Computed values

r2SCAN run on Zn2MgSe3 (space group Cc, No. 9) finished: average Bader volume of Mg = 6.8 Å^3, average Bader volume of Zn = 14.8 Å^3, average Bader volume of Se = 35.7 Å^3
r2SCAN+rVV10 run on Pu3PaK3Se8 (space group R-3m, No. 166) finished: electron density-of-states effective mass = 18 mₑ, effective DOS N_c (T = 300 K) = 1.9e+21 cm⁻³, energy separation to the next conduction band of the same spin = 0.01 eV, energy of the opposite-spin conduction band minimum above the CBM = 1.00 eV, hole density-of-states effective mass = 7.9 mₑ, valence band effective density of states N_v at 300 K = 5.6e+20 cm⁻³
r2SCAN run on Cr2ScYB8 (space group Pmc21, No. 26) finished: Y-4d N(E_F) per eV per Y atom = 0.077, Sc-3d N(E_F) per eV per Sc atom = 0.094, Cr-3d N(E_F) per eV per Cr atom = 0.10, B-2p N(E_F) per eV per B atom = 0.012
HSE06 run on MgSO4 (space group F-43m) finished: calculated energy gap = 7.1 eV
r2SCAN run on B2 ErZn (space group Pm-3m) finished: modulus of elasticity in shear = 39.4 GPa, E-modulus = 99.6 GPa, Poisson coefficient = 0.27, density ρ = 8.94 g/cm3, bulk modulus = 70.6 GPa, universal anisotropy index A^U = 0.71
HSE06 run on SbF3 (space group Pnma, No. 62) finished: calculated smallest direct band-gap energy E_g,dir = 6.29 eV, calculated electronic band gap E_g with SOC included = 6.24 eV, calculated E_g^dir (with SOC) = 6.24 eV; vs lab value: SbF3 (Ama2): optical gap 4.3 eV (UV-vis-NIR absorption edge)
r2SCAN run on Ag7Au3Zn (space group P3m1) finished: ΔE_f = 0.0 eV per atom
r2SCAN+rVV10 run on Sr5Bi2Te2S6 (space group P-3m1) finished: B/G = 1.61, longitudinal acoustic velocity = 3.85 km/s, v_t = 2.24 km/s, v_m = 2.49 km/s, Debye temperature (Θ_D) = 241 K, κ_ph,min = 0.49 W/mK
HSE06 run on beta-K2CO3 (space group C2/c) finished: calculated energy gap = 5.8 eV
r2SCAN run on Al2AuCuS4 (space group I-42m, No. 121) finished: calculated smallest direct band-gap energy E_g,dir = 1.40 eV, calculated electronic band gap E_g with SOC included = 1.33 eV
r2SCAN run on La6Ni2Ru (space group P21/c), 99Ru Mössbauer spectrum finished: Ru Mössbauer shift δ (w.r.t. Ru metal) = 0.44 mm/s, e²qQ for Ru = 0.20 mm/s, V_zz(Ru) = 2.54 ×10²¹ V/m², asymmetry parameter η of the Ru EFG tensor = 0.98
r2SCAN + spin-orbit coupling run on SnAg2BaSe4 (space group Ama2, No. 40) finished: spin-splitting energy ΔE (VB) = 0.00 meV, VB spin-splitting coefficient α = 0.14 eV Å, conduction band spin-splitting energy = 0.00 meV, CB spin-splitting coefficient α = 0.05 eV Å
r2SCAN run on PtRh6Co (space group C2/m, No. 12) finished: net magnetic moment μ = 0.0 Bohr magnetons per atom
r2SCAN run on Zr4ZnGa3 (space group Pmm2) finished: imaginary dielectric function ε_2 (interband only) at 3 eV = 12, imaginary dielectric function ε_2 (interband only) at 5 eV = 8.1
r2SCAN run on TiNb2Mn3 (space group P4/mmm) (remark: metallic, and in good metals electrons carry most of the heat) finished: B/G = 2.29, longitudinal acoustic velocity = 6.31 km/s, v_t = 3.32 km/s, v_m = 3.71 km/s, Debye temperature (Θ_D) = 460 K, κ_ph,min = 1.2 W/mK
r2SCAN run on Fe3CrAs4 (space group Pm, No. 6) finished: log-log slope of magnetic moment versus volume = 1.67, bulk modulus = 71.8 GPa